DFT results

Within GGA-PBE, GdMgAu intermetallic in P-62m is found to have an incompressibility of 65 GPa. In the lab, BiSI (Pnma) shows a formation enthalpy of -121.7 kJ/mol, or -0.4204 eV/atom (powder, 298 K, EMF of concentration cells). BiSI in P3m1 was studied in r2SCAN+D4, where its formation energy from the elements equals -0.46 eV per atom. CoPtO2 (platinum cobaltate) in R-3m was studied in r2SCAN+U, where its magnetic moment per atom equals 0.00 μB per atom. Within r²SCAN, Na7O2I3 in I4/mmm is found to have a formation energy from the elements of -1.45 eV per atom. Experimentally, SrSi2 (P4332) has a volume of 23.26 Å³/atom (diffraction). SrSi2 (strontium disilicide) in Cmmm was studied in r²SCAN, where its volume per atom equals 23.0 A^3/atom. Within r²SCAN, LiCrGeO4 in Imma is found to have a formation energy from the elements of -2.17 eV per atom. the niobium indium carbide Nb4In2C3 in P-3m1 was studied in a learned potential, which relaxed it where DFT didn't, where its equilibrium volume predicted by a machine-learned interatomic potential equals 14.33 A^3/atom, its formation energy (MLIP relaxation, no DFT) equals -0.562 eV per atom and its ΔE_hull from MLFF-only structural relaxation equals 28 meV per atom. Within GGA-PBE, U2IrGa3 in Pmma is found to have a ρ_calc of 13.18 g cm⁻³, an E_hull (compound itself excluded from the hull) of 72 meV per atom, a crystal binding energy relative to isolated atoms of 4.96 eV per atom and a total DOS at the Fermi energy of 1.34 per eV per atom. In experiments on TlCl (Pm-3m), the volume is 29.68 Å³/atom (diffraction). TlCl (thallium chloride) in P6_3/mmc was studied in r2SCAN+rVV10, where its volume per atom equals 31.9 A^3/atom. Ni3Sc3SiAs2 in P-62m was studied in r²SCAN, where its ρ_calc equals 6.06 g cm⁻³, its E_hull (compound itself excluded from the hull) equals 57 meV per atom, its crystal binding energy relative to isolated atoms equals 5.08 eV per atom and its total DOS at the Fermi energy equals 0.48 per eV per atom. Within HSE06, GaAlB2O6 in C2/c is found to have a calculated minimum direct band gap of 7.21 eV. Within r2SCAN+rVV10, the scandium niobium iodide ScNbI7 in C2/m is found to have a calculated minimum direct band gap of 0.70 eV.